| Crystal | Symmetry | Case | measured | Functional | Result |
|---|---|---|---|---|---|
| Nb3Mo3BeSn2 | P-62m | element: Sn | - | a learned potential, harmonic, on a structure that the potential relaxed and DFT didn't | lowest Γ-point optical phonon frequency from a machine-learned potential (negative if imaginary) 99 cm-1; ML-potential frequency of the top Gamma-point phonon excluding the LO shift 622 cm-1; lowest vibrational wavenumber among modes that double the unit cell (machine-learned force field, negative when imaginary) 43 cm-1; largest imaginary phonon frequency from a machine-learning potential (given as negative, 0 if none) 0 cm-1; upper limit of the phonon spectrum predicted by an ML potential 626 cm-1; average phonon frequency from a machine-learning interatomic potential 218 cm-1 |
| NaTaSe2 | P63/mmc | element: Ta | - | a learned potential, harmonic, on a structure that the potential relaxed and DFT didn't | lowest Γ-point optical phonon frequency from a machine-learned potential (negative if imaginary) 37 cm-1; ML-potential frequency of the top Gamma-point phonon excluding the LO shift 278 cm-1; lowest vibrational wavenumber among modes that double the unit cell (machine-learned force field, negative when imaginary) 25 cm-1; largest imaginary phonon frequency from a machine-learning potential (given as negative, 0 if none) 0 cm-1; upper limit of the phonon spectrum predicted by an ML potential 282 cm-1; average phonon frequency from a machine-learning interatomic potential 177 cm-1 |
| Cs2BaBiH | P4mm | element: Ba | - | PET-MAD, harmonic (on a structure that the potential relaxed and DFT didn't) | lowest Γ-point optical phonon frequency from a machine-learned potential (negative if imaginary) 34 cm-1; ML-potential frequency of the top Gamma-point phonon excluding the LO shift 846 cm-1; lowest vibrational wavenumber among modes that double the unit cell (machine-learned force field, negative when imaginary) -15 cm-1; largest imaginary phonon frequency from a machine-learning potential (given as negative, 0 if none) -15 cm-1; upper limit of the phonon spectrum predicted by an ML potential 899 cm-1 |
| LiAlSi3O8 | C2 | element: Li | - | a learned potential, harmonic, on a structure that the potential relaxed and DFT didn't | lowest Γ-point optical phonon frequency from a machine-learned potential (negative if imaginary) 84 cm-1; ML-potential frequency of the top Gamma-point phonon excluding the LO shift 1124 cm-1; lowest vibrational wavenumber among modes that double the unit cell (machine-learned force field, negative when imaginary) 39 cm-1; largest imaginary phonon frequency from a machine-learning potential (given as negative, 0 if none) 0 cm-1; upper limit of the phonon spectrum predicted by an ML potential 1196 cm-1; average phonon frequency from a machine-learning interatomic potential 530 cm-1 |
| Ba2ZnAs2 | Ibam | element: Ba | - | PET-OMAD, harmonic (on a structure that the potential relaxed and DFT didn't) | lowest Γ-point optical phonon frequency from a machine-learned potential (negative if imaginary) 62 cm-1; ML-potential frequency of the top Gamma-point phonon excluding the LO shift 194 cm-1; lowest vibrational wavenumber among modes that double the unit cell (machine-learned force field, negative when imaginary) 27 cm-1; largest imaginary phonon frequency from a machine-learning potential (given as negative, 0 if none) 0 cm-1; upper limit of the phonon spectrum predicted by an ML potential 201 cm-1; average phonon frequency from a machine-learning interatomic potential 107 cm-1 |
| CaTa4H5 | I-4m2 | element: H | - | PET-MAD, harmonic (on a structure that the potential relaxed and DFT didn't) | lowest Γ-point optical phonon frequency from a machine-learned potential (negative if imaginary) 73 cm-1; ML-potential frequency of the top Gamma-point phonon excluding the LO shift 1426 cm-1; lowest vibrational wavenumber among modes that double the unit cell (machine-learned force field, negative when imaginary) 37 cm-1; largest imaginary phonon frequency from a machine-learning potential (given as negative, 0 if none) 0 cm-1; upper limit of the phonon spectrum predicted by an ML potential 1482 cm-1; average phonon frequency from a machine-learning interatomic potential 652 cm-1 |
| GdIrH3 | Cmcm | element: H | - | a learned potential, harmonic, on a structure that the potential relaxed and DFT didn't | lowest Γ-point optical phonon frequency from a machine-learned potential (negative if imaginary) 95 cm-1; ML-potential frequency of the top Gamma-point phonon excluding the LO shift 1831 cm-1; lowest vibrational wavenumber among modes that double the unit cell (machine-learned force field, negative when imaginary) -743 cm-1; largest imaginary phonon frequency from a machine-learning potential (given as negative, 0 if none) -743 cm-1; upper limit of the phonon spectrum predicted by an ML potential 1835 cm-1 |
| HfPdAu2 | Pmmn | element: Au | - | a learned potential, harmonic, on a structure that the potential relaxed and DFT didn't | lowest Γ-point optical phonon frequency from a machine-learned potential (negative if imaginary) 67 cm-1; ML-potential frequency of the top Gamma-point phonon excluding the LO shift 177 cm-1; lowest vibrational wavenumber among modes that double the unit cell (machine-learned force field, negative when imaginary) 47 cm-1; largest imaginary phonon frequency from a machine-learning potential (given as negative, 0 if none) 0 cm-1; upper limit of the phonon spectrum predicted by an ML potential 179 cm-1; average phonon frequency from a machine-learning interatomic potential 117 cm-1 |
| Ti2ReGe2 | P4/mbm | element: Ge | - | a learned potential, harmonic, on a structure that the potential relaxed and DFT didn't | lowest Γ-point optical phonon frequency from a machine-learned potential (negative if imaginary) 78 cm-1; ML-potential frequency of the top Gamma-point phonon excluding the LO shift 340 cm-1; lowest vibrational wavenumber among modes that double the unit cell (machine-learned force field, negative when imaginary) -65 cm-1; largest imaginary phonon frequency from a machine-learning potential (given as negative, 0 if none) -65 cm-1; upper limit of the phonon spectrum predicted by an ML potential 357 cm-1 |
| PdPtGe2Se2 | P21 | - | - | a learned potential, harmonic, on a structure that the potential relaxed and DFT didn't | lowest Γ-point optical phonon frequency from a machine-learned potential (negative if imaginary) 97 cm-1; ML-potential frequency of the top Gamma-point phonon excluding the LO shift 254 cm-1; lowest vibrational wavenumber among modes that double the unit cell (machine-learned force field, negative when imaginary) 62 cm-1; largest imaginary phonon frequency from a machine-learning potential (given as negative, 0 if none) 0 cm-1; upper limit of the phonon spectrum predicted by an ML potential 262 cm-1; average phonon frequency from a machine-learning interatomic potential 183 cm-1 |
| CsNa2Li2Cl5 | Amm2 | - | - | a learned potential, harmonic, on a structure that the potential relaxed and DFT didn't | lowest Γ-point optical phonon frequency from a machine-learned potential (negative if imaginary) 39 cm-1; ML-potential frequency of the top Gamma-point phonon excluding the LO shift 401 cm-1; lowest vibrational wavenumber among modes that double the unit cell (machine-learned force field, negative when imaginary) 17 cm-1; largest imaginary phonon frequency from a machine-learning potential (given as negative, 0 if none) 0 cm-1; upper limit of the phonon spectrum predicted by an ML potential 444 cm-1; average phonon frequency from a machine-learning interatomic potential 163 cm-1 |
| Zr2SiTe2 | I4/mmm | - | - | PET-MAD, harmonic (on a structure that the potential relaxed and DFT didn't) | lowest Γ-point optical phonon frequency from a machine-learned potential (negative if imaginary) -67 cm-1; ML-potential frequency of the top Gamma-point phonon excluding the LO shift 235 cm-1; lowest vibrational wavenumber among modes that double the unit cell (machine-learned force field, negative when imaginary) -69 cm-1; largest imaginary phonon frequency from a machine-learning potential (given as negative, 0 if none) -69 cm-1; upper limit of the phonon spectrum predicted by an ML potential 235 cm-1 |
| Ni3Pt3SnTe2 | I4mm | - | - | a learned potential, harmonic, on a structure that the potential relaxed and DFT didn't | lowest Γ-point optical phonon frequency from a machine-learned potential (negative if imaginary) 45 cm-1; ML-potential frequency of the top Gamma-point phonon excluding the LO shift 234 cm-1; lowest vibrational wavenumber among modes that double the unit cell (machine-learned force field, negative when imaginary) 20 cm-1; largest imaginary phonon frequency from a machine-learning potential (given as negative, 0 if none) 0 cm-1; upper limit of the phonon spectrum predicted by an ML potential 234 cm-1; average phonon frequency from a machine-learning interatomic potential 134 cm-1 |
| TlUVO6 | P21/c | - | - | PET-OMat, harmonic, on a structure that the potential relaxed and DFT didn't | lowest Γ-point optical phonon frequency from a machine-learned potential (negative if imaginary) 20 cm-1; ML-potential frequency of the top Gamma-point phonon excluding the LO shift 963 cm-1; lowest vibrational wavenumber among modes that double the unit cell (machine-learned force field, negative when imaginary) 15 cm-1; largest imaginary phonon frequency from a machine-learning potential (given as negative, 0 if none) 0 cm-1; upper limit of the phonon spectrum predicted by an ML potential 974 cm-1; average phonon frequency from a machine-learning interatomic potential 318 cm-1 |
| LiSb5S8 | C2/m | - | - | a learned potential, harmonic, on a structure that the potential relaxed and DFT didn't | lowest Γ-point optical phonon frequency from a machine-learned potential (negative if imaginary) -67 cm-1; ML-potential frequency of the top Gamma-point phonon excluding the LO shift 348 cm-1; lowest vibrational wavenumber among modes that double the unit cell (machine-learned force field, negative when imaginary) -66 cm-1; largest imaginary phonon frequency from a machine-learning potential (given as negative, 0 if none) -67 cm-1; upper limit of the phonon spectrum predicted by an ML potential 361 cm-1 |
| Zr4V3P5O28 | P-1 | - | - | a learned potential, harmonic, on a structure that the potential relaxed and DFT didn't | lowest Γ-point optical phonon frequency from a machine-learned potential (negative if imaginary) 37 cm-1; ML-potential frequency of the top Gamma-point phonon excluding the LO shift 1247 cm-1; upper limit of the phonon spectrum predicted by an ML potential 1247 cm-1 |
| La2CF | P-3m1 | at: A | - | a learned potential, harmonic, on a structure that the potential relaxed and DFT didn't | lowest Γ-point optical phonon frequency from a machine-learned potential (negative if imaginary) 39 cm-1; ML-potential frequency of the top Gamma-point phonon excluding the LO shift 419 cm-1; lowest vibrational wavenumber among modes that double the unit cell (machine-learned force field, negative when imaginary) 4 cm-1; largest imaginary phonon frequency from a machine-learning potential (given as negative, 0 if none) 0 cm-1; upper limit of the phonon spectrum predicted by an ML potential 430 cm-1; average phonon frequency from a machine-learning interatomic potential 202 cm-1 |
| LaIrH2 | Cmcm | element: H | - | PET-MAD, harmonic (on a structure that the potential relaxed and DFT didn't) | lowest Γ-point optical phonon frequency from a machine-learned potential (negative if imaginary) 82 cm-1; ML-potential frequency of the top Gamma-point phonon excluding the LO shift 1768 cm-1; lowest vibrational wavenumber among modes that double the unit cell (machine-learned force field, negative when imaginary) 39 cm-1; largest imaginary phonon frequency from a machine-learning potential (given as negative, 0 if none) 0 cm-1; upper limit of the phonon spectrum predicted by an ML potential 1771 cm-1; average phonon frequency from a machine-learning interatomic potential 624 cm-1 |
| RbLaNb2O7 | Ima2 | element: Rb | RbLaNb2O7 (P4/mmm): highest zone-centre phonon = 930 cm⁻¹ (powder, Raman) | a learned potential, harmonic, on a structure that the potential relaxed and DFT didn't | lowest Γ-point optical phonon frequency from a machine-learned potential (negative if imaginary) 14 cm-1; ML-potential frequency of the top Gamma-point phonon excluding the LO shift 950 cm-1; lowest vibrational wavenumber among modes that double the unit cell (machine-learned force field, negative when imaginary) 13 cm-1; largest imaginary phonon frequency from a machine-learning potential (given as negative, 0 if none) 0 cm-1; upper limit of the phonon spectrum predicted by an ML potential 952 cm-1; average phonon frequency from a machine-learning interatomic potential 329 cm-1 |
| ThCl2 | R-3m | - | - | PET-MAD, harmonic (on a structure that the potential relaxed and DFT didn't) | lowest Γ-point optical phonon frequency from a machine-learned potential (negative if imaginary) 152 cm-1; ML-potential frequency of the top Gamma-point phonon excluding the LO shift 269 cm-1; lowest vibrational wavenumber among modes that double the unit cell (machine-learned force field, negative when imaginary) 10 cm-1; largest imaginary phonon frequency from a machine-learning potential (given as negative, 0 if none) 0 cm-1; upper limit of the phonon spectrum predicted by an ML potential 271 cm-1; average phonon frequency from a machine-learning interatomic potential 150 cm-1 |
| Cs6OI2 | Fm-3m | element: Cs | - | PET-OMAD, harmonic (on a structure that the potential relaxed and DFT didn't) | lowest Γ-point optical phonon frequency from a machine-learned potential (negative if imaginary) -16 cm-1; ML-potential frequency of the top Gamma-point phonon excluding the LO shift 174 cm-1; lowest vibrational wavenumber among modes that double the unit cell (machine-learned force field, negative when imaginary) -21 cm-1; largest imaginary phonon frequency from a machine-learning potential (given as negative, 0 if none) -21 cm-1; upper limit of the phonon spectrum predicted by an ML potential 184 cm-1 |
| ScTc | Pm-3m | - | - | a learned potential, harmonic, on a structure that the potential relaxed and DFT didn't | lowest Γ-point optical phonon frequency from a machine-learned potential (negative if imaginary) 243 cm-1; ML-potential frequency of the top Gamma-point phonon excluding the LO shift 243 cm-1; lowest vibrational wavenumber among modes that double the unit cell (machine-learned force field, negative when imaginary) 27 cm-1; largest imaginary phonon frequency from a machine-learning potential (given as negative, 0 if none) 0 cm-1; upper limit of the phonon spectrum predicted by an ML potential 263 cm-1; average phonon frequency from a machine-learning interatomic potential 153 cm-1 |
| GdScReH6 | F-43m | element: H | - | PET-OMat, harmonic, on a structure that the potential relaxed and DFT didn't | lowest Γ-point optical phonon frequency from a machine-learned potential (negative if imaginary) 99 cm-1; ML-potential frequency of the top Gamma-point phonon excluding the LO shift 1718 cm-1; lowest vibrational wavenumber among modes that double the unit cell (machine-learned force field, negative when imaginary) 45 cm-1; largest imaginary phonon frequency from a machine-learning potential (given as negative, 0 if none) 0 cm-1; upper limit of the phonon spectrum predicted by an ML potential 1750 cm-1; average phonon frequency from a machine-learning interatomic potential 652 cm-1 |
| In2S3 | Cm | element: In | In2S3 (beta, I41/amd): highest zone-centre phonon = 368 cm⁻¹ (300 K, Raman) | PET-MAD, harmonic, on a structure that the potential relaxed and DFT didn't | lowest Γ-point optical phonon frequency from a machine-learned potential (negative if imaginary) 31 cm-1; ML-potential frequency of the top Gamma-point phonon excluding the LO shift 359 cm-1; lowest vibrational wavenumber among modes that double the unit cell (machine-learned force field, negative when imaginary) 17 cm-1; largest imaginary phonon frequency from a machine-learning potential (given as negative, 0 if none) 0 cm-1; upper limit of the phonon spectrum predicted by an ML potential 369 cm-1; average phonon frequency from a machine-learning interatomic potential 190 cm-1 |
| Na2Hg | P6222 | - | - | a learned potential, harmonic, on a structure that the potential relaxed and DFT didn't | lowest Γ-point optical phonon frequency from a machine-learned potential (negative if imaginary) -20 cm-1; ML-potential frequency of the top Gamma-point phonon excluding the LO shift 181 cm-1; lowest vibrational wavenumber among modes that double the unit cell (machine-learned force field, negative when imaginary) -14 cm-1; largest imaginary phonon frequency from a machine-learning potential (given as negative, 0 if none) -20 cm-1; upper limit of the phonon spectrum predicted by an ML potential 195 cm-1 |
| Ba2PdBiS | P63/mmc | - | - | a learned potential, harmonic, on a structure that the potential relaxed and DFT didn't | lowest Γ-point optical phonon frequency from a machine-learned potential (negative if imaginary) 32 cm-1; ML-potential frequency of the top Gamma-point phonon excluding the LO shift 186 cm-1; lowest vibrational wavenumber among modes that double the unit cell (machine-learned force field, negative when imaginary) 19 cm-1; largest imaginary phonon frequency from a machine-learning potential (given as negative, 0 if none) 0 cm-1; upper limit of the phonon spectrum predicted by an ML potential 194 cm-1; average phonon frequency from a machine-learning interatomic potential 103 cm-1 |
| MoGeSi | P4/nmm | element: Ge | - | a learned potential, harmonic, on a structure that the potential relaxed and DFT didn't | lowest Γ-point optical phonon frequency from a machine-learned potential (negative if imaginary) 140 cm-1; ML-potential frequency of the top Gamma-point phonon excluding the LO shift 490 cm-1; lowest vibrational wavenumber among modes that double the unit cell (machine-learned force field, negative when imaginary) 88 cm-1; largest imaginary phonon frequency from a machine-learning potential (given as negative, 0 if none) 0 cm-1; upper limit of the phonon spectrum predicted by an ML potential 548 cm-1; average phonon frequency from a machine-learning interatomic potential 261 cm-1 |
| Ta2Be2Ge | P4/mbm | element: Ge | - | a learned potential, harmonic, on a structure that the potential relaxed and DFT didn't | lowest Γ-point optical phonon frequency from a machine-learned potential (negative if imaginary) -46 cm-1; ML-potential frequency of the top Gamma-point phonon excluding the LO shift 745 cm-1; lowest vibrational wavenumber among modes that double the unit cell (machine-learned force field, negative when imaginary) 37 cm-1; largest imaginary phonon frequency from a machine-learning potential (given as negative, 0 if none) -46 cm-1; upper limit of the phonon spectrum predicted by an ML potential 745 cm-1 |
| Cs2GaIBr6 | C2/c | - | - | a learned potential, harmonic, on a structure that the potential relaxed and DFT didn't | lowest Γ-point optical phonon frequency from a machine-learned potential (negative if imaginary) 13 cm-1; ML-potential frequency of the top Gamma-point phonon excluding the LO shift 306 cm-1; lowest vibrational wavenumber among modes that double the unit cell (machine-learned force field, negative when imaginary) -9 cm-1; largest imaginary phonon frequency from a machine-learning potential (given as negative, 0 if none) -9 cm-1; upper limit of the phonon spectrum predicted by an ML potential 312 cm-1 |
| CsSrAs | P-62m | element: Sr | - | PET-OMAD, harmonic (on a structure that the potential relaxed and DFT didn't) | lowest Γ-point optical phonon frequency from a machine-learned potential (negative if imaginary) 40 cm-1; ML-potential frequency of the top Gamma-point phonon excluding the LO shift 148 cm-1; lowest vibrational wavenumber among modes that double the unit cell (machine-learned force field, negative when imaginary) 8 cm-1; largest imaginary phonon frequency from a machine-learning potential (given as negative, 0 if none) 0 cm-1; upper limit of the phonon spectrum predicted by an ML potential 174 cm-1; average phonon frequency from a machine-learning interatomic potential 82 cm-1 |
| Mo3SiTe3 | P63/m | element: Te | - | a learned potential, harmonic, on a structure that the potential relaxed and DFT didn't | lowest Γ-point optical phonon frequency from a machine-learned potential (negative if imaginary) 63 cm-1; ML-potential frequency of the top Gamma-point phonon excluding the LO shift 391 cm-1; lowest vibrational wavenumber among modes that double the unit cell (machine-learned force field, negative when imaginary) 34 cm-1; largest imaginary phonon frequency from a machine-learning potential (given as negative, 0 if none) 0 cm-1; upper limit of the phonon spectrum predicted by an ML potential 404 cm-1; average phonon frequency from a machine-learning interatomic potential 183 cm-1 |
| CsK3AuSb | Cmcm | element: Cs | - | a learned potential, harmonic, on a structure that the potential relaxed and DFT didn't | lowest Γ-point optical phonon frequency from a machine-learned potential (negative if imaginary) 25 cm-1; ML-potential frequency of the top Gamma-point phonon excluding the LO shift 152 cm-1; lowest vibrational wavenumber among modes that double the unit cell (machine-learned force field, negative when imaginary) 19 cm-1; largest imaginary phonon frequency from a machine-learning potential (given as negative, 0 if none) 0 cm-1; upper limit of the phonon spectrum predicted by an ML potential 155 cm-1; average phonon frequency from a machine-learning interatomic potential 76 cm-1 |